Benchmark for Ba3Si4 (P42/mnm)

Formation energy. Calculations give -0.513 eV/atom with r2SCAN meta-GGA, -0.467 eV/atom with DFT (PBEsol) and -0.421 eV/atom with MACE-MPA-0 (machine-learned potential). In the lab it is -354.9 kJ/mol, or -0.5255 eV/atom (formation enthalpy, powder, Knudsen effusion vapour pressures).

Lattice constant c. Calculations give 11.8 Å with DFT (PBEsol) and 11.9 Å with r2SCAN meta-GGA. In the lab it is 11.832 Å.

Lattice constant a. Calculations give 8.58 Å with r2SCAN meta-GGA and 8.388 Å with DFT (PBEsol). In the lab it is 8.523 Å.